Calculated properties

We ran LDA (VWN) on Ni$_3$IrGe$_2$Si$_2$ in Pm and found that its calculated band gap E$_g$ is 0.00 eV.
When bcc Fe in Im$\bar{3}$m (biaxial ε$_∥$ = +1%, (001) plane) is calculated with PET-OMat-S (machine-learned potential), the volume per atom is 11.5 Å3/atom. As measured, unstrained Fe (Im-3m) has a volume of 11.76 Å³/atom (298 K, diffraction).
When In2GaAlSb4 in Cm is calculated with DFT (r2SCAN), the D$_{calc}$ is 5.265 g cm⁻³, the nearest-neighbor distance averaged over all atoms is 2.708 Å, the length of lattice vector a is 14.89 Å, the b is 4.489 Å, the cell parameter along the c axis is 7.795 Å and the lattice parameter β (conventional cell) is 99.92 deg.
We ran DFT (PBEsol) on 6H-SiC and found that its E$_f$ is -0.27 eV/atom. Measurements on SiC (P63mc) find a formation enthalpy of -65.2 kJ/mol (6H, 298 K).
When Hf$_2$ScKO$_6$ in P4/mmm is calculated with DFT-LDA, the calculated min. direct gap is 2.061 eV.
When Ni$_3$Si$_5$As in P3m1 is calculated with SevenNet-0 (machine-learned potential), the lowest zone-centre optic mode frequency (negative when imaginary) is 28.28 cm⁻¹.
When MoHfCN in Pm (biaxial ε$_∥$ = +0.5%, (001) plane) is calculated with PET-OMat-S (machine-learned potential), the volume per atom is 12.0 Å3/atom.
We ran DFT (r2SCAN) on ZrCSi$_2$Te$_8$ in P3m1 and found that its calculated band gap E$_g$ is 0.00 eV.
When SiO$_2$ in Ima2 (ε_[100] = +1%, uniaxial) is calculated with HSE06@PBE, the calculated band gap E$_g$ is 7.45 eV. When unstrained SiO2 (phase not stated) is measured, the band gap is 9.0 eV (indirect).
When VCrO$_4$ in I4$_1$md (+2.25% [100]/[001] shear strain) is calculated with revTPSS, the net spin moment is 0.50 Bohr magnetons per atom.
When InMn$_3$Na$_2$O$_8$ in R$\bar{3}$m is calculated with DFT (r2SCAN), the highest spin moment of any atom is 3.340 Bohr magnetons.
We ran WC on Ni$_3$CoGe$_2$Si$_2$ in Pm (ε_[001] = +1.5%, uniaxial) and found that its DOS near E$_F$ (about ±0.2 eV) is 0.310 states/eV per atom.
We ran EAM (force field) on CuPtTa$_2$ in P4/mmm (remark: doubtful: it relaxed to a cell whose proportions differ from the given one's by over 8%; without LO-TO splitting) and found that its maximum zone-center phonon frequency (no LO-TO splitting) is 205 cm⁻¹.
We ran DFT (PBE) on PdPtTe$_2$Se$_2$ in Pm and found that its length of lattice vector a is 5.086 Å, its b is 3.956 Å, its cell parameter along the c axis is 6.864 Å, its D$_{calc}$ is 8.593 g cm⁻³, its nearest-neighbor distance averaged over all atoms is 2.616 Å and its lattice parameter β (conventional cell) is 90.39 deg.
When 1T-HfSe$_2$ in P$\bar{3}$m1 (under 4 GPa) is calculated with PBE+D3(BJ), the volumetric strain is -8.160 %.
When Zn$_4$MgO$_5$ in I$\bar{4}$m2 (ε_[001] = -0.75%, uniaxial) is calculated with DFT (r2SCAN), the length of lattice vector a is 3.238 Å, the cell parameter along the c axis is 22.57 Å, the D$_{calc}$ is 5.133 g cm⁻³, the nearest-neighbor distance averaged over all atoms is 1.971 Å, the smallest first-neighbour distance of oxygen is 1.959 Å and the maximum first-shell bond length around oxygen is 1.979 Å.
When Ba-122 (Fe$_2$BaAs$_2$) is calculated with r2SCAN+SOC, the DOS near E$_F$ (about ±0.2 eV) is 0.586 states/eV per atom.
We ran DFT (PBE) on delafossite TaAgN$_2$ (+2% equibiaxial strain in (0001), other strain components zero) and found that its directionally averaged hole effective mass (harmonic mean) is 0.332 m₀, its strain-induced change in total energy is 13.46 meV per atom and its half-trace of the in-plane stress tensor (compression negative) is 7.755 GPa.
When wurtzite InP in P6$_3$mc is calculated with DFT (PBE), the G$_{Hill}$ is 31.33 GPa, the aggregate Young's modulus Y (VRH) is 80.19 GPa, the C11 is 106.0 GPa, the C12 is 43.19 GPa and the C13 is 31.43 GPa. In the lab, InP (F-43m) shows a shear modulus of 34.3 GPa (isotropic average of measured elastic constants) and a Young's modulus of 86 GPa.
We ran DFT (PBEsol) on LiPSe$_2$ in C2/m (remark: doubtful: the gap is so narrow that the bands may be crossed or inverted) and found that its calculated min. direct gap is 0.086 eV.
When TiNiGeV in Pmn2$_1$ is calculated with PET-OMat-S (machine-learned potential) (remark: without LO-TO splitting), the maximum zone-center phonon frequency (no LO-TO splitting) is 310 cm⁻¹.
When hexagonal delafossite CuScO$_2$ (biaxial ε$_∥$ = +1.6%, (0001) plane) is calculated with GW (G0W0@PBE), the calculated band gap E$_g$ is 3.56 eV. Measurements on unstrained CuScO2 (phase not stated) find an optical gap of 3.3 eV.
We ran hybrid DFT (HSE06) on Sn$_3$Si$_5$ in Cmm2 (ε_[100] = +1%, uniaxial) and found that its calculated band gap E$_g$ is 0.39 eV.
When CoFeC$_2$O$_6$ in R$\bar{3}$ is calculated with DFT (PBEsol), the DOS near E$_F$ (about ±0.2 eV) is 0.836 states/eV per atom, the DOS spin polarization near E$_F$ is -100 % and the highest spin moment of any atom is 3.466 Bohr magnetons.